Calculated properties

1. LaYGa2O6 (space group P4/mmm): PBEsol atomic volume 11.2 Å3/atom
2. CrNbS4 (space group Cmmm), -0.75% biaxial strain in the (001) plane: PET-OMat-S (machine-learned potential) atomic volume 19.1 Å3/atom
3. In2Ga2PSbAs2 (space group C2): PBE atomic volume 27.2 Å3/atom
4. Mg2Zn5O7 (space group Cm): PBEsol atomic volume 11.8 Å3/atom
5. CdBi2O6 (space group P4_2/mnm): MACE-MPA-0 (machine-learned potential) atomic volume 14.7 Å3/atom; vs lab value: CdBi2O6 (P321): volume 13.93 Å³/atom (diffraction)
6. titanium orthosilicate (space group Cmmm): PBE atomic volume 9.3 Å3/atom
7. lanthanum aluminum oxide (space group Imma): SevenNet-l3i5+D3(BJ) (machine-learned potential) atomic volume 10.9 Å3/atom; vs lab value: LaAlO3 (Pm-3m): volume 11.11 Å³/atom (diffraction)
8. Y2GaAlO6 (space group P-6m2): PBEsol atomic volume 12.0 Å3/atom